Computed values

* foordite (SnNb2O6): HSEsol mean atomic volume 12.6 Å³ per atom; vs expt.: volume 12.87 Å³/atom (diffraction)